Within PBE, a Cl$_\text{Br}$ center in a sheet of ordered YCI$_{0.5}$Br$_{0.5}$ (1 of 4 replaced) is found to have a N(E) within ~0.4 eV of E$_F$ of 0.240 states/eV per atom.
Within HSE06@PBE, the (010) Cd$_2$HgSTe$_2$ surface (Imm2) (film 8.9 angstroms in thickness) is found to have a calculated minimum vertical band gap of 1.431 eV.
ordered Ge$_{0.8}$Sn$_{0.2}$ (Imm2) was studied in PBEsol, where its volume equals 25.1 Å^3/atom.
ordered Cs$_{0.25}$Rb$_{0.75}$Au (Im$\bar{3}$m) was studied in LDA, where its shear modulus (VRH average) equals 9.30 GPa, its Young's modulus (Voigt–Reuss–Hill average) equals 24.48 GPa, its Γ-point frequency of the computational cell's topmost phonon branch equals 92.85 1/cm, its mixing energy relative to CsAu and RbAu in the Pm$\bar{3}$m structure equals 5.537 meV/atom, its Hill-averaged Poisson ratio equals 0.317 and its speed of sound (longitudinal, polycrystalline) equals 2.091 km/s.
Within HSE06@PBE, the (100) surface of HfO2 (Pca21) (7.8 Å film) is found to have an ionization potential of 8.48 eV.
Within PBE, a neutral Va$_\text{Ta}$ center in TaW$_2$ (Fmmm) (-1.2% equibiaxial strain in (001) ∥ cubic {110}, supercell size: 36 atoms, μ at the Ta-rich limit) is found to have a defect formation enthalpy ΔH$_f$ of 3.64 eV.
A sheet of SnPtS2Se2 (C2/m) (2 layers) was studied in optB86b-vdW, where its ionization potential equals 5.85 eV.
Within r2SCAN, the (11-20) surface of RuIr (R-3m) (6.7 Å film) is found to have a γ$_{surf}$ of 3.13 J/m².
The (100) surface of Zn5S3Te2 (C2) (13.4 Å film) was studied in PBEsol, where its average nearest-neighbor distance equals 2.340 Å, its slab thickness between the outermost nuclei equals 13.35 Å and its minimum atomic pair distance r$_{min}$ equals 2.147 Å.
Within PBEsol, TaNbC2 (P4/mmm) is found to have a bulk modulus B of 336 GPa.
Li3Al2 (R-3m) was studied in PBE, where its lattice parameter a equals 4.459 Å, its cell parameter along the c axis equals 14.15 Å, its crystallographic density D$_x$ equals 1.529 g/cm3, its average nearest-neighbor distance equals 2.734 Å and its minimum atomic pair distance r$_{min}$ equals 2.719 Å. Measurements on it find a = 4.482, c = 14.18 Å (powder X-ray diffraction).
WMoC (P2$_1$/c) was studied in LDA (remark: doubtful: it includes the strain energy of another functional's geometry), where its ΔH$_f$ equals -0.17 eV per atom.